Q: What does r²SCAN give for monoclinic Rb₂K₂AuBr₂Cl (space group P2/m)?
A: The effective mass of electrons is 0.70 mₑ.

Q: What does MACE-MPA-0 (machine-learned potential) give for tetragonal Y₂Rh₂Au (space group P4/mbm)?
A: The shear modulus (VRH average) is 26.98 GPa, the Hill-averaged Young's modulus is 74.60 GPa, the elastic constant C11 is 129.4 GPa, the elastic constant C12 is 105.2 GPa, the elastic constant C13 is 86.79 GPa and the elastic constant C33 is 135.6 GPa.

Q: What does HSE give for monoclinic indium tantalate (space group C2/m)?
A: The atomic volume is 14.2 A^3/atom.
As measured, InTaO4 (P2/c) has a volume of 11.98 Å³/atom (diffraction).

Task: estimate the r²SCAN result for RhCu5Al6 (space group Cmmm).
Answer: atomic volume 13.0 A^3/atom

Q: What does r²SCAN give for monoclinic Hf₅C₄N (space group C2/m)?
A: The N(E) within ~0.2 eV of EF is 0.141 states/eV per atom.

Q: What does r2SCAN+rVV10 give for a Co-on-Rh substitution in monoclinic La₃Ir₇Rh₂ (space group C2/m) (on 1 of 6 sublattice sites)?
A: The N(E) within ~0.4 eV of EF is 0.804 states/eV per atom, the spin polarization P close to the Fermi level is -3.44 %, the total spin magnetic moment of the cell is 2.277 μB and the highest spin magnetic moment among all atomic sites is 1.972 μB.

Q: What does r²SCAN give for an orthorhombic RbPS₃(110) slab (space group Immm) (16.1 Å slab)?
A: The surface energy γ is 0.09 J m-2.

Task: estimate the HSE result for a Mo-on-Ta substitution in tetragonal ditantalum silicide (space group I4/mcm) (on 1 of 16 sublattice sites).
Answer: substitutional energy 0.58 eV

Q: What does HSE give for a trigonal TiTa₂Mo₆(10-10) slab (space group P-31m) (13.3 Å slab) (remark: doubtful: it includes the strain energy of another functional's geometry)?
A: The surface energy γ is 3.04 J m-2.

Task: estimate the HSE result for monoclinic Mo₄S₃Se₂Te₃ (space group Pm).
Answer: computed width of the largest electronic gap close to EF 1.157 eV and computed energy gap between occupied and unoccupied states 1.157 eV

Task: estimate the r²SCAN result for an orthorhombic In₂AlSb₃(100) slab (space group Cmc2₁) (8.9 Å slab).
Answer: work function φ 4.55 eV

Task: estimate the rMS-RPBEl result for a tetragonal LaOsGe₃(100) slab (space group I4mm) (13.2 Å slab).
Answer: N(E) within ~0.2 eV of EF 0.437 states/eV per atom

Task: estimate the GGA-PBEsol result for a neutral Au-on-Sc antisite defect (site 3 of 3) in orthorhombic Sc₅Co₂Au (space group Fmmm) (32-atom supercell).
Answer: N(E) within ~0.4 eV of EF 0.966 states/eV per atom

Task: estimate the PBEsol+DMFT result for CoPtNi2Al2 (space group P4mm).
Answer: max. long-lived d moment (PM state) 0.754 μB and highest instantaneous on-site magnetic moment of the d electrons 1.545 μB

Task: estimate the MACE-MPA-0 (machine-learned potential) result for monoclinic La₄Co₂Zn₂Cd (space group P2/m).
Answer: shear modulus (VRH average) 21.47 GPa, Hill-averaged Young's modulus 55.65 GPa, highest Gamma-point phonon wavenumber of the calculated cell 155.3 cm^-1, ν (Hill average) 0.296, isotropic aggregate VP 3.275 km s⁻¹ and shear sound speed (polycrystalline) 1.763 km s⁻¹

Q: What does GGA-PBEsol give for monoclinic Sn₂Ge₃Se₄Te (space group Cm)?
A: The lowest optical-branch frequency at the BZ center (negative for an imaginary mode) is 46.13 cm^-1.